Simulation summary

* C15 TaCr2: SCAN+rVV10 electronic density of states near the Fermi level (within about 0.2 eV) 0.901 states/eV per atom
* BiSbS3 [P21/m]: PBEsol calculated VBM–CBM gap 0.7 eV
* CaIn2Ga2 [P-3m1, no. 164]: HSE06 (remark: doubtful: it includes the strain energy of another functional's geometry) E_f -0.2 eV per atom
* TaVIr6Al4 [I4/mmm], +2.4% uniaxial strain along [001]: vdW-DF-C09 volume 14 A^3/atom
* LaAu2Ge2 [I4/mmm, no. 139]: mBEEF (remark: doubtful: it includes the strain energy of another functional's geometry) E_f -0.7 eV per atom
* LaAgNiZn [R3m]: PET-OMat-S (machine-learned potential) compression modulus 69 GPa
* K4SiGeAs4 [I222]: HSE06 calculated VBM–CBM gap 1.6 eV
* WIr3O8 [R-3, no. 148]: PBEsol (remark: without LO-TO splitting) maximum zone-center phonon frequency (no LO-TO splitting) 708 1/cm
* KNaAg2C4N4 [P2/m, no. 10], under an applied pressure of 6 GPa: PBEsol length of lattice vector a 6.215 Å, cell parameter along the b axis 3.318 Å, c-axis lattice parameter 8.516 Å, density ρ 3.632 g/cc, average nearest-neighbor distance ⟨dNN⟩ 1.525 Å, shortest Ag–X distance (X in the first shell) 2.006 Å
* CsScBiH [P3m1, no. 156]: PBEsol wavenumber of the lowest-lying optical phonon at the Brillouin zone centre (negative if imaginary) 47.42 1/cm, ε∞ (isotropic average) 6.729, orientationally averaged refractive index in the long-wavelength limit 2.594
* Sc2CH2 [P-3m1, no. 164]: r2SCAN+D3(BJ) density ρ 3.252 g/cc, average nearest-neighbor distance ⟨dNN⟩ 2.143 Å, length of lattice vector a 3.349 Å, c-axis lattice parameter 5.464 Å, mean distance between the hydrogen site and the 3 closest atoms 2.122 Å
* Ge4RuP4 [P1, no. 1], ε_biax = +3% in the (001) plane, all other strains zero: r2SCAN energy relative to the unstrained structure 26.00 meV/atom, average in-plane normal stress (+ tensile, − compressive) 7.113 GPa
* PbPdPt2O6 [Cmmm, no. 65]: MACE-MPA-0 (machine-learned potential) wavenumber of the lowest-lying optical phonon at the Brillouin zone centre (negative if imaginary) 63.78 1/cm
* ZrZnIn2 [P4/mmm, no. 123], under an applied pressure of 1.5 GPa: MS-PBEl electronic density of states near the Fermi level (within about 0.2 eV) 0.250 states/eV per atom, average Fermi velocity 8.737 10⁵ m/s
* Cu2ZnPbO4 [C2/m, no. 12]: PBEsol volume 13 A^3/atom
* ZrCo2BSi [I4mm]: r2SCAN+rVV10 volume 12 A^3/atom
* Sr2NiP [Amm2, no. 38], at the lattice parameters of Ca2NiP: HSE06 electronic density of states near the Fermi level (within about 0.2 eV) 0.502 states/eV per atom, average Fermi velocity 3.359 10⁵ m/s
* Y3LiNiCuAl3 [P-6]: PBEsol electronic density of states near the Fermi level (within about 0.2 eV) 0.868 states/eV per atom, G_VRH 34.49 GPa, Young's modulus (Voigt–Reuss–Hill average) 89.58 GPa, second-order elastic constant C11 109.6 GPa, second-order elastic constant C12 48.07 GPa, second-order elastic constant C13 60.07 GPa
* B4P3N [Imm2, no. 44]: GW (G₀W₀@HSE06) calculated VBM–CBM gap 1.1 eV
* KLiZnTe2 [P3m1, no. 156]: optB86b-vdW harmonic mean of the directional hole effective masses 0.391 m_e
* HfGeAs [P4/nmm]: PBEsol volume 18 A^3/atom
* MgPb4S5 [R-3m, no. 166]: MACE-MPA-0 (machine-learned potential) volume 25 A^3/atom
* LiMgTlO3 [Imm2, no. 44]: PBEsol (remark: without LO-TO splitting) maximum zone-center phonon frequency (no LO-TO splitting) 558 1/cm
* Ge3H12GaN [R3m, no. 160]: rVV10 average electron effective mass 0.41 m_e
* ordered ZnSe0.5Te0.5 [P3m1, no. 156]: HSE06 calculated direct band gap 1.439 eV; vs experimental value: ZnSe0.5Te0.5 (alloy, F-43m): band gap = 2.3 eV
* Ti3Zn6Si2Ge [C2/m]: PBEsol polycrystalline longitudinal sound velocity 5.972 km s⁻¹, S-wave velocity of the polycrystalline material 3.506 km s⁻¹, θD from the mean sound velocity 480.1 K
* KNaPb2Br6 [R3]: LDA (remark: doubtful: it includes the strain energy of another functional's geometry) E_f -1.4 eV per atom
* AsSb3Se2Te4 [R3m, no. 160]: vdW-DF-cx (remark: doubtful: it includes the strain energy of another functional's geometry) E_f -0.2 eV per atom
* Ba2ZrPdO6 [Fm-3m]: rSCAN (remark: doubtful) average electron effective mass 0.38 m_e
* NbV2Zn3 [C2/m, no. 12]: HSE06 electronic density of states near the Fermi level (within about 0.2 eV) 0.457 states/eV per atom
* GeSb [Fm-3m], on the lattice of AuSb: PBEsol electronic density of states near the Fermi level (within about 0.2 eV) 0.464 states/eV per atom, ħω_p (directional average) 11.34 eV, ρ0λ averaged over transport directions 6.046 10⁻¹⁶ Ω m²
* AlB2-type ZrB2 [P6/mmm, no. 191]: LDA volume 10 A^3/atom; vs experimental value: volume = 10.18 Å³/atom (diffraction)